## La2Cr2B3 (space group P6/mmm)
r2SCAN results
largest site-resolved magnetic moment: 2.95 μ_B
magnetization: 0.16 T
magnitude of the spin polarization at the Fermi level: 44 %
E(lowest non-FM order) − E(FM): -259 meV per magnetic atom

## CuZr2N3 (space group P6_3/mmc)
HSE06 results
theoretical band-gap energy: 2.36 eV

## CaIr5 (space group P6/mmm)
r2SCAN results
ρ: 16.04 g/cc
cohesive energy per atom: 6.34 eV per atom
DOS(EF): 1.326 per eV per atom

## BaVC (space group Cm)
r2SCAN results
ρ: 4.13 g/cc
energy relative to competing phases: 77 meV per atom
cohesive energy per atom: 5.11 eV per atom
DOS(EF): 0.49 per eV per atom

## MnAl8B18 (space group R-3m), double counting: following, bands: r2scan, kelvin: 600
r2SCAN+DMFT at 600 K, paramagnetic results
DMFT gap in the paramagnetic phase: 0.0 eV
DMFT long-time local moment along one axis in the paramagnetic state, maximum over sites: 1.66 μ_B
max. local √⟨m_z²⟩ (DMFT): 2.34 μ_B

## Pd3InSi4 (space group Imm2)
r2SCAN results
magnetic moment per atom: 0.00 μB per atom

## Sr2NiGa5Si (space group Cmcm)
r2SCAN results
average volume per atom: 20.1 Å^3/atom

## bilayer strontium ruthenate (space group Ccce)
r2SCAN results
average volume per atom: 13.1 Å^3/atom
experiment: Sr3Ru2O7 (I4/mmm): volume 12.96 Å³/atom (diffraction)

## Ruddlesden-Popper Sr3Cr2O7
r2SCAN results
bulk modulus: 158 GPa

## CoPd2ZrO6 (space group P1)
r2SCAN+U results
theoretical smallest direct band-gap energy Eg,dir: 0.33 eV

## strontium manganite (space group P6_3/mmc)
the RPA on the spins' coupling (on r2SCAN+U's orbitals) results
RPA energy gain of ferromagnetic over antiparallel alignment: -121 meV per magnetic atom

## Mn4OsIr2Ga (space group I-4m2)
r2SCAN results
magnetic moment per atom: 0.00 μB per atom

## Ni2Pd3Cu (space group C2/m)
r2SCAN results
shear modulus μ: 61 GPa
Young's modulus: 164 GPa

## Zn2GaO3(NO3) (space group P2_1/c)
r2SCAN+rVV10 results
ρ: 4.44 g/cc
energy relative to competing phases: 56 meV per atom
cohesive energy per atom: 4.12 eV per atom

## HgNiO2 (space group R-3m), start: HSE06
spin-polarised G0W0@HSE06 (with r2SCAN+U's spin-orbit coupling added) results
SOC-corrected G₀W₀ bandgap (HSE06 starting point): 2.18 eV
conduction-band-edge exchange splitting ΔEex (G₀W₀/HSE06 + SOC): 0.00 eV
energy of the lowest unoccupied d state above the CBM (G0W0 on HSE06, with SOC): 3.03 eV

## MgSi3 (space group P-3)
r2SCAN results
formation energy: 0.13 eV per atom

## Sr2YSnN3 (space group C2/m)
r2SCAN results
magnetic moment per atom: 0.00 μB per atom

## NiPd4Cu3 (space group Im-3m)
r2SCAN results
shear modulus μ: 52 GPa
Young's modulus: 142 GPa

## Hf3MoAs6 (space group P-31m)
r2SCAN+rVV10 results
ρ: 8.06 g/cc
energy relative to competing phases: 256 meV per atom
cohesive energy per atom: 5.01 eV per atom
DOS(EF): 0.35 per eV per atom

## ZnSnS (space group P2_1)
r2SCAN+rVV10 results
average volume per atom: 24.8 Å^3/atom

## Y2VMnC3 (space group Cm)
r2SCAN results
formation energy: -0.43 eV per atom

## In2MoO3 (space group P2_1/c)
r2SCAN results
magnetic moment per atom: 0.00 μB per atom

## Sr2TiVN4 (space group P4mm), double counting: following, bands: r2scan, kelvin: 600
r2SCAN+DMFT at 600 K results
proportion of states on the magnetic ions at the poorer edge of the DMFT band gap, defined as 0 if the gap is absent or set by a broad band: 0.00 %

## Co6RhPd (space group Fm-3m), double counting: fixed, bands: r2scan, kelvin: 600
r2SCAN+DMFT at 600 K with a fixed double counting, paramagnetic results
DMFT gap in the paramagnetic phase: 0.0 eV
DMFT long-time local moment along one axis in the paramagnetic state, maximum over sites: 0.79 μ_B
max. local √⟨m_z²⟩ (DMFT): 1.63 μ_B

## Pb6CuTi5O17 (space group P4mm)
r2SCAN+rVV10 results
ρ: 7.88 g/cc
energy relative to competing phases: 35 meV per atom
cohesive energy per atom: 5.65 eV per atom

## Ag4WTe4 (space group P-1)
r2SCAN+rVV10 results
average volume per atom: 24.7 Å^3/atom

## ScRu3Au (space group P2/c)
r2SCAN results
ρ: 11.52 g/cc
energy relative to competing phases: 62 meV per atom
cohesive energy per atom: 5.60 eV per atom
DOS(EF): 0.64 per eV per atom

## Y10TiB16O3 (space group P-3m1)
r2SCAN results
bulk modulus: 171 GPa

## Cu2SiO3 (space group P2_1)
r2SCAN results
formation energy: -1.72 eV per atom

## Sc3InN4 (space group Amm2)
r2SCAN results
average volume per atom: 12.6 Å^3/atom

## C14 Laves phase TaFe2 (10-12) surface
r2SCAN results
workfunction: 4.07 eV

## Co6InN3 (space group Cm)
r2SCAN results
ρ: 7.65 g/cc
energy relative to competing phases: 226 meV per atom
cohesive energy per atom: 4.31 eV per atom
DOS(EF): 0.48 per eV per atom